Computed values

Q: What does r2SCAN give for La2CuN3 [Immm] (+2.4% biaxial strain in the (100) plane)?
A: The atomic volume is 15.5 A^3/atom.

Q: What does HSE06 give for molybdenum mononitride (MoN) [P63/mmc, no. 194] (+1.6% uniaxial strain parallel to [1-100])?
A: The atomic volume is 9.9 A^3/atom.
Measurements on unstrained MoN (P63mc) find a volume of 10.01 Å³/atom (diffraction).

Q: What does PBEsol give for Mn16PbGe [C2/m]?
A: The atomic volume is 11.2 A^3/atom.

Task: estimate the HSE06 result for InAu2PdNi [P3m1, no. 156].
Answer: atomic volume 17.8 A^3/atom

Q: What does PBEsol give for BiPdEr [F-43m, no. 216]?
A: The atomic volume is 24.4 A^3/atom.

Task: estimate the r2SCAN result for PtY2 [Pnma, no. 62] (ε_biax = -2% in the (100) plane).
Answer: atomic volume 24.7 A^3/atom

Task: estimate the PBEsol result for Au2PtLa [C2/c, no. 15] (pressurized to 1.5 GPa).
Answer: atomic volume 20.7 A^3/atom

Task: estimate the PBEsol result for zinc tin trioxide (ZnSnO3) [Amm2, no. 38].
Answer: atomic volume 16.7 A^3/atom